{"compound": "KCo2Al9", "space_group": "P6/mmm", "method": "MACE-MPA-0 (machine-learned potential)", "bulk modulus B_0 [GPa]": 71}
{"compound": "hexagonal Na2LiBiO4", "space_group": "P-6m2", "method": "SevenNet-l3i5 (machine-learned potential)", "cell volume per atom [Å³ per atom]": 14}
{"compound": "hexagonal CuCoNi2", "space_group": "P-6m2", "method": "PBEsol", "E_form [eV/atom]": 0.0}
{"compound": "Hg3Zn3S5Se", "space_group": "P3m1", "system": "-2% biaxial strain in the (0001) plane", "method": "PBEsol", "total energy per atom referenced to zero strain [meV atom⁻¹]": 6.199, "average in-plane stress (tensile positive) [GPa]": -2.146}
{"compound": "hexagonal InY6Li", "space_group": "P-6m2", "method": "vdW-DF2", "stiffness matrix element C33 [GPa]": 63.70, "stiffness matrix element C44 [GPa]": 18.09}
{"compound": "trigonal GaAlAsSb", "space_group": "P3m1", "system": "biaxially strained by +1.6% in the (0001) plane, cell otherwise fixed", "method": "LDA", "lowest ω_opt(Γ) (< 0 if imaginary) [cm⁻¹]": 52.65}
{"compound": "MoSTe", "space_group": "R3m", "method": "PET-OMat-S (machine-learned potential)", "remark": "doubtful: it includes the strain energy of another functional's geometry", "E_form [eV/atom]": -0.5}
{"compound": "trigonal CuGaSSe", "space_group": "P3m1", "method": "r2SCAN", "density of states N(E) averaged over approximately E_F ± 0.2 eV [states/eV per atom]": 0.172, "average Fermi velocity [10⁵ m/s]": 2.216}
{"compound": "triclinic Hf2ZrSi3N8", "space_group": "P1", "system": "biaxially strained by +2% in the (010) plane, cell otherwise fixed", "method": "optB88-vdW", "calculated lowest direct bandgap [eV]": 2.598}
{"compound": "sphalerite ZnSe", "system": "under biaxial strain of +1.2% in the (001) plane", "method": "GW (G0W0@PBEsol)", "calculated lowest direct bandgap [eV]": 2.195, "experiment": "unstrained ZnSe (F-43m): band gap = 2.58 eV (298 K, direct)"}
{"compound": "orthorhombic TaNbP2", "space_group": "Imm2", "method": "MACE-MPA-0+D3(BJ) (machine-learned potential)", "remark": "without LO-TO splitting", "highest phonon wavenumber at q = 0 (without LO–TO splitting) [cm⁻¹]": 336}
{"compound": "orthorhombic NiSi", "space_group": "Pmmn", "system": "-2.4% axial strain in the [010] direction", "method": "PBEsol", "cell volume per atom [Å³ per atom]": 11, "experiment": "unstrained NiSi (Pnma): volume = 12.15 Å³/atom (diffraction)"}
{"compound": "orthorhombic LaScS3", "space_group": "Pnma", "system": "biaxially strained by -2.25% in the (010) plane, cell otherwise fixed", "method": "PBE", "m_h* (harmonic average over directions) [m0]": 0.454}
{"compound": "BaSrAsI", "space_group": "R3m", "method": "GLLB-SC", "electron effective mass m* [m0]": 0.46}
{"compound": "tetragonal V2O5", "space_group": "I4/mmm", "system": "under 2.5 GPa pressure", "method": "r2SCAN", "unit cell dimension a [Å]": 4.931, "c [Å]": 8.623, "crystal density [g/cc]": 2.881, "average nearest-neighbor distance [Å]": 1.769, "d_min(O–first shell) [Å]": 1.736, "longest center-to-vertex distance in the O coordination polyhedron [Å]": 1.793, "experiment": "V2O5 (Pmmn) at ambient pressure: density = 3.35 g/cm³ (298 K)"}
{"compound": "In4Se3S", "space_group": "P3m1", "system": "P3m1 order with 0% unlike pairs", "method": "optB88-vdW", "cell volume per atom [Å³ per atom]": 30}
{"compound": "trigonal InGa2N3", "space_group": "P3m1", "method": "LDA", "bulk modulus B_0 [GPa]": 177}
{"compound": "TaGe", "space_group": "F-43m", "method": "r2SCAN", "cell volume per atom [Å³ per atom]": 25}
{"compound": "hexagonal ZnSn3", "space_group": "P6_3/mmc", "method": "LDA", "E_form [eV/atom]": 0.2}
{"compound": "Al3As2Sb", "space_group": "P3m1", "system": "-1.5% biaxial strain in the (11-20) plane", "method": "PBE", "lowest ω_opt(Γ) (< 0 if imaginary) [cm⁻¹]": 50.46}
{"compound": "tetragonal KScTi2O6", "space_group": "P4/mmm", "method": "PBE", "E_form [eV/atom]": -2.8}
{"compound": "trigonal MgCd2S2Se", "space_group": "P3m1", "method": "optB88-vdW", "calculated energy gap [eV]": 1.2}
{"compound": "cubic MnPtGa", "space_group": "F-43m", "system": "fixed MnPtSb cell", "method": "PBEsol", "density of states N(E) averaged over approximately E_F ± 0.2 eV [states/eV per atom]": 0.927, "average Fermi velocity [10⁵ m/s]": 3.609, "electron spin polarization in an energy window around E_F [%]": -51.93, "largest single-site spin moment (m_max) [μ_B]": 3.906}
{"compound": "orthorhombic Al2ScTaO7", "space_group": "Cmmm", "method": "PBEsol", "calculated lowest direct bandgap [eV]": 2.011}